First-principles data

[evGW@r2SCAN] ordered Sn1.5Si1.5N4 in C2, monoclinic: theoretical band gap E_g = 3.15 eV
[HISS] WMoS3Se, isolated sheet, uniaxially strained in-plane by -1%, normal to a shortest lattice vector: CBM effective mass = 0.35 m₀
[SevenNet-0 (machine-learned potential)] VCo2Pt intermetallic in P4/mmm, tetragonal: second-order elastic constant C44 = 77.99 GPa, polycrystalline Poisson's ratio ν (Hill average) = 0.390, v_L (polycrystal) = 5.040 km/s, polycrystalline transverse sound velocity = 2.140 km/s, elastic Debye temperature θ_D = 311.7 K
[PET-OMat-S+D3(BJ) (machine-learned potential)] ordered GaSe0.75S0.25 in Cm, monoclinic, Cm ordered phase, 44% dissimilar pairs: total energy minus that of the Cm configuration in which 39% of pairs are unlike = -1.233 meV per atom
[EV93] Sr3NiN2O in P4/mmm, tetragonal, +1.5% biaxial strain in (001), no Poisson relaxation: maximum spin magnetic moment on a single atom = 1.023 μB
[DFT-HSE06] GaAl3BAs5 in R3m, rhombohedral, R3m ordered phase, 7% dissimilar pairs: density = 4.232 g/cm^3, mean nearest-neighbour (NN) spacing = 2.338 Å, lattice parameter a = 3.892 Å, c = 96.19 Å
[HSE06+D3] C10H6Se2 in P-1, triclinic, P = 0.5 GPa: theoretical smallest direct gap = 3.137 eV, directional harmonic mean hole mass ⟨1/m_h*⟩⁻¹ = 2.000 m₀
[EAM (force field)] WPd8 intermetallic in I4/mmm, tetragonal: bulk modulus B = 167 GPa
[MACE-MPA-0 (machine-learned potential)] NiAu6Al in P4/mmm: isotropic shear modulus μ (Hill approximation) = 24.36 GPa, polycrystalline Young's modulus (Hill) = 68.95 GPa, second-order elastic constant C11 = 160.8 GPa, second-order elastic constant C12 = 120.3 GPa, second-order elastic constant C13 = 125.0 GPa, second-order elastic constant C33 = 157.3 GPa
[DFT-r2SCAN] ZnCuSi2O6 in R3, rhombohedral: density = 5.223 g/cm^3, mean nearest-neighbour (NN) spacing = 1.812 Å, lattice parameter a = 4.741 Å, c = 13.77 Å, mean Si-site bond distance (CN = 6) = 1.790 Å
[DFT-r2SCAN] KH2PO3Se in Cm, +3.6% shear strain between [100] and [010]: strain energy E_s = 1.397 meV per atom, tangential stress = 0.826 GPa
[HSE12s] ordered Ta0.5Nb0.5Zn3 in P4/mmm, tetragonal: density of states within about 0.2 eV of the Fermi energy = 0.291 states/eV per atom
[DFT-r2SCAN] RbPbBi intermetallic in P6_3mc, hexagonal: E_f = -0.38 eV atom⁻¹
[DFT-PBEsol] magnesium niobium oxide Mg4Nb2O9 in P321, trigonal, P321 ordered phase, 8% dissimilar pairs: E_f = -2.70 eV atom⁻¹ [measured: Mg4Nb2O9 (P-3c1): formation enthalpy = -4424 kJ/mol, or -3.057 eV/atom (powder, DSC heat of reaction of MgO with Nb2O5)]
[DFT (LDA)] Ga3AlSe3S in P3m1, trigonal: directional harmonic mean hole mass ⟨1/m_h*⟩⁻¹ = 0.493 m₀
[HSE12s] TiFePt2 intermetallic in I4/mmm, tetragonal: net magnetization = 0.89 Bohr magnetons per atom
[r2SCAN-L] lanthanum lutetium phosphide LaLuP2 in P4/mmm, tetragonal: volume per atom = 24.5 A^3/atom
[optB88-vdW] ordered Ta1.5Nb0.5O5 in Cm, monoclinic, P = 8 GPa (remark: doubtful: the cell's symmetry or starting geometry may have kept it from a lower structure): theoretical band gap E_g = 2.61 eV
[DFT-PBEsol] cobalt nickel germanide CoNi3Ge2 in P4mm, tetragonal, at the lattice parameters of PtNi3Ge2: net magnetization = 0.02 Bohr magnetons per atom
[DFT (LDA)] 1T-PtSe2 in P-3m1, +1% uniaxial strain along [11-20]: volume per atom = 19.8 A^3/atom [measured: unstrained PtSe2 (P-3m1): volume = 20.18 Å³/atom (diffraction)]
[DFT-HSE06] Pt2ZnGe2 in P-3m1: softest optical mode frequency at q = 0 (negative if unstable) = 62.81 1/cm
[DFT-PBEsol] Mn3Sn2 intermetallic in Pnma, orthorhombic, under biaxial strain of -1.5% in the (001) plane: density of states within about 0.4 eV of the Fermi energy = 0.957 states/eV per atom, spin polarization near the Fermi level = -3.06 %, maximum spin magnetic moment on a single atom = 2.314 μB, strain energy E_s = 5.610 meV per atom, average in-plane normal stress (+ tensile, − compressive) = -3.903 GPa [measured: unstrained Mn3Sn2 (Pnma): ordered moment = 2.3 μB (powder, for Mn, neutron diffraction at low temperature)]
[PBEsol0] nickel(II) pyrovanadate in C2/c, monoclinic (remark: not the ground state): net magnetization = 0.36 Bohr magnetons per atom
[CHGNet 0.3.0 (machine-learned potential)] ordered Si0.5Sn0.5 in P-3m1, trigonal, under uniaxial strain of -1% in the [11-20] direction: strain energy E_s = 0.424 meV per atom, uniaxial stress (+ tensile, − compressive) = -0.519 GPa